- SrGaSiH (P3m1, no. 156): DFT-PBE conduction-band effective mass 0.27 m0
- CsI (Fm-3m): DFT (LDA) conduction-band effective mass 0.31 m0; vs measured: CsI (CsCl type, Pm-3m): electron mass 0.42 m_e (band mass, not polaron mass)
- ordered Zn₀.₅Cd₀.₅Se (Cm, no. 8): DFT-PBEsol Hill-averaged shear modulus GH 19.91 GPa, E_VRH 53.54 GPa, highest phonon frequency at q = 0 for the cell used in the calculation 210.7 cm^-1, mixing energy relative to CdSe and ZnSe in the P63mc structure 16.16 meV/atom, Poisson's ratio νH in the Hill approximation 0.345, isotropic aggregate VP 3.897 km/s
- zinc-blende indium phosphide (F4̄3m, no. 216), uniaxial [001] strain of -3%: DFT-PBEsol Poisson's ratio νH in the Hill approximation 0.300, isotropic aggregate VP 4.824 km/s, vt (polycrystal) 2.577 km/s, θD from the mean sound velocity 292.6 K; vs measured: unstrained InP (F-43m): Poisson's ratio 0.36, transverse speed of sound 3.1 km/s; unstrained InP (zincblende, F-43m): longitudinal speed of sound 5.13 km/s (300 K), Debye temperature 321 K (300 K)
- TaNbN (P3m1): SevenNet-l3i5 (machine-learned potential) average volume per atom 13.7 Å3/atom
- half-Heusler ScNiSb: DFT-PBEsol (remark: without LO-TO splitting) highest phonon wavenumber at q = 0 (without LO–TO splitting) 247 cm^-1
- InAl₂P₂As (P3m1, no. 156): GFN1-xTB (tight binding) elastic constant C44 21.16 GPa, Poisson's ratio νH in the Hill approximation 0.323, empirical Vickers hardness estimate 3.975 GPa, isotropic aggregate VP 5.240 km/s, vt (polycrystal) 2.679 km/s, θD from the mean sound velocity 313.9 K
- ordered Sc₀.₅Al₀.₅N (P3m1, no. 156), +1.2% (0001) biaxial strain: DFT-PBEsol average volume per atom 12.3 Å3/atom
- hcp rhenium, -2.4% (0001) biaxial strain: DFT (r2SCAN) (remark: without LO-TO splitting) highest phonon wavenumber at q = 0 (without LO–TO splitting) 130 cm^-1
- HfSiC2 (P3m1), -0.8% biaxial strain in the (0001) plane: SevenNet-l3i5+D3(BJ) (machine-learned potential) E(ε) − E(0) 0.894 meV/atom, avg. in-plane stress (+ = tension) -1.404 GPa
- Ti3WAl2C2 (P3m1): DFT (r2SCAN) lowest Γ-point phonon frequency excluding acoustic modes (imaginary reported as negative) 87.95 cm^-1
- half-Heusler ZrPtGe (F-43m), on the lattice of TiPtGe: hybrid DFT (HSE06) theoretical minimum direct band gap 2.671 eV
- BN (Fmm2), +1.5% biaxial strain in the (010) plane: mBJ theoretical Eg 4.95 eV; vs measured: unstrained BN (hexagonal, P63/mmc): band gap 6.0 eV (direct)
- CaC2 (I4/mmm), at 10 GPa: DFT-PBEsol average volume per atom 13.6 Å3/atom; vs measured: CaC2 (P-1) at ambient pressure: volume 16.32 Å³/atom (diffraction)
- hexagonal diamond Si (P63/mmc), +3% biaxial strain in the (0001) plane: PW91 E(ε) − E(0) 23.80 meV/atom, avg. in-plane stress (+ = tension) 5.770 GPa
- PtCuAl₂ (P6̄m2, no. 187): DFT-PBEsol density of states within about 0.2 eV of the Fermi energy 0.341 states/eV per atom, Hill-averaged shear modulus GH 51.82 GPa, E_VRH 139.2 GPa, elastic constant C11 189.6 GPa, elastic constant C12 113.6 GPa, elastic constant C13 115.1 GPa
- zinc-blende gallium arsenide, shear strain of +1.5% between the [110] and [001] directions: DFT-PBEsol (remark: without LO-TO splitting) highest phonon wavenumber at q = 0 (without LO–TO splitting) 270 cm^-1; vs measured: unstrained GaAs (F-43m): highest zone-centre phonon 268.2 cm⁻¹ (far-infrared ellipsometry)
- alpha-rhombohedral boron, -2% (0001) biaxial strain: vdW-DF2 theoretical minimum direct band gap 1.636 eV; vs measured: B (amorphous): smallest direct gap 1.38 eV (film, from spectral dependence of imaginary permittivity, optical constants)
- titanium trialuminide (Cmmm, no. 65): DFT-PBE density of states within about 0.2 eV of the Fermi energy 0.548 states/eV per atom, mean carrier speed at the Fermi energy 4.477 10⁵ m/s
- fluorite cadmium fluoride, 6 GPa: DFT-PBEsol cell parameter a 5.309 Å, mass per unit volume 6.675 g/cm³, average nearest-neighbor distance 2.299 Å, d_min(Cd–first shell) 2.299 Å, maximum first-shell Cd–neighbour separation r_max 2.299 Å, ΔV/V -4.744 %; vs measured: CdF2 (Fm-3m) at ambient pressure: density 6.33 g/cm³ (298 K); CdF2 (fluorite, Fm-3m) at ambient pressure: a = 5.393 Å (298 K)
- zinc-blende AlP (F-43m), +2% biaxial strain in the (001) plane, other dimensions held: DFT-PBEsol average nearest-neighbor distance 2.399 Å, d_min(Al–first shell) 2.399 Å, maximum first-shell Al–neighbour separation r_max 2.399 Å
- ScPt (Pm3̄m, no. 221), lattice parameters set to ScRu values: DFT-PBEsol theoretical Eg 0.00 eV; vs measured: unstrained ScPt (CsCl type, Pm-3m): band gap 0 eV (a metal, no gap)
- normal spinel magnesium aluminate: DFT (r2SCAN) E_form -3.22 eV/atom; vs measured: formation enthalpy -2300.3 kJ/mol (spinel, 298 K, internally consistent dataset, optimised value)
- yttrium nickel borocarbide (I4/mmm, no. 139), -2% (001) biaxial strain: DFT-PBEsol (001) out-of-plane strain 1.954 %
- W₅Nb₃ (R32, no. 155): DFT (r2SCAN) elastic constant C33 317.1 GPa, elastic constant C44 116.4 GPa, Poisson's ratio νH in the Hill approximation 0.369, isotropic aggregate VP 4.910 km/s, vt (polycrystal) 2.238 km/s, θD from the mean sound velocity 292.8 K
- LiH (Fm-3m): DFT-PBEsol average volume per atom 7.8 Å3/atom; vs measured: volume 8.45 Å³/atom (diffraction)
- ordered In₀.₂₅Ga₀.₇₅As (P4̄m2, no. 115): PET-OMAD-S (machine-learned potential) E_form -0.27 eV/atom
- quartz (silica) (P3₂21, no. 154): PW91 (remark: doubtful) hole eff. mass (directional harmonic avg.) 3.155 m0
- B3 zinc oxide, -2% (001) biaxial strain: DFT (r2SCAN) average volume per atom 11.7 Å3/atom; vs measured: unstrained ZnO (P63mc): volume 11.90 Å³/atom (298 K, diffraction)
- Mg₂TiSiO₆ (R3, no. 146): DFT (r2SCAN) (remark: doubtful) conduction-band effective mass 2.29 m0
- L10 PtZn (P4/mmm): PET-MAD-S 1.6 (machine-learned potential) Hill-averaged shear modulus GH 64.94 GPa, E_VRH 173.8 GPa, elastic constant C11 292.9 GPa, elastic constant C12 103.3 GPa, elastic constant C13 161.6 GPa, elastic constant C33 188.8 GPa
- MgAuSn (P6₃mc, no. 186): SevenNet-0 (machine-learned potential) B0 55 GPa